Calculated properties

## Co3Al4 (C2/m)
DFT (PBE) results
electronic DOS in a window of about ±0.2 eV centered on the Fermi energy: 0.953 states/eV per atom

## In2PSb (P4/mmm)
DFT (PBE) results
electronic DOS in a window of about ±0.2 eV centered on the Fermi energy: 0.572 states/eV per atom
mean Fermi speed: 7.446 10⁵ m/s

## zirconium mononitride (P6_3/mmc, hexagonal)
optB88-vdW results
electronic DOS in a window of about ±0.2 eV centered on the Fermi energy: 0.317 states/eV per atom

## Hf2Zr2N3 (R3m)
optB88-vdW results
electronic DOS in a window of about ±0.2 eV centered on the Fermi energy: 0.633 states/eV per atom

## Cs2AgAuCl6 (Fm-3m, cubic)
PBEsol+D3(BJ) results
electronic DOS in a window of about ±0.2 eV centered on the Fermi energy: 0.227 states/eV per atom

## K2ZrMoO6 (P4/mmm)
DFT (PBEsol) results
electronic DOS in a window of about ±0.2 eV centered on the Fermi energy: 0.110 states/eV per atom

## Er (Fm-3m)
DFT (PBEsol) results
electronic DOS in a window of about ±0.2 eV centered on the Fermi energy: 8.759 states/eV per atom
spin polarisation in the vicinity of the Fermi level: -87.06 %
GH: 12.22 GPa
Young's modulus E in the Hill approximation: 31.39 GPa
elastic stiffness constant C11: 29.79 GPa
elastic stiffness constant C12: 21.53 GPa
experimental value: Er (P63/mmc): Young's modulus = 69.9 GPa (CRC handbook value); Er (hcp, P63/mmc): shear modulus = 28.3 GPa (300 K)

## NaLiSn4As4 (P2/m, monoclinic), -1.6% biaxial strain in the (001) plane
r2SCAN meta-GGA results
electronic DOS in a window of about ±0.2 eV centered on the Fermi energy: 0.249 states/eV per atom
ΔE vs. the undeformed cell: 4.984 meV per atom
mean in-plane normal stress in the tension-positive convention: -2.076 GPa

## TaPtS4, sheet
RPBE+SOC results
electronic DOS in a window of about ±0.2 eV centered on the Fermi energy: 0.570 states/eV per atom

## Hf5TaC4 (P3m1, trigonal)
DFT (PBE) results
electronic DOS in a window of about ±0.2 eV centered on the Fermi energy: 0.505 states/eV per atom

## AlB2-type NbB2 (P6/mmm)
DFT (PBE) results
electronic DOS in a window of about ±0.2 eV centered on the Fermi energy: 0.357 states/eV per atom
mean Fermi speed: 8.038 10⁵ m/s

## rutile manganese dioxide
RPBE results
electronic DOS in a window of about ±0.2 eV centered on the Fermi energy: 0.159 states/eV per atom
largest local spin magnetic moment μ_spin: 2.484 μ_B
experimental value: ordered moment = 2.34 μB (rutile, for Mn, neutron scattering)